DFT results

Within HSE06 hybrid DFT, MoAlB4 (space group Immm, #71) is found to have an electronic DOS in a window of about ±0.4 eV centered on the Fermi energy of 0.209 states/eV per atom.
Within DD-RSH-CAM, Au substituting for Sn in ilmenite-type ZnSnO3 (space group R-3) (1 in 8) is found to have a calculated largest energy gap near the Fermi level of 3.703 eV, a calculated gap between the highest occupied and lowest unoccupied levels of 3.703 eV, a total spin magnetic moment of the cell of 1 Bohr magnetons and a max. atomic spin moment ms of 0.374 Bohr magnetons. Experimentally, undoped ZnSnO3 (R-3) has a band gap of 3.7 eV (powder, optical absorption).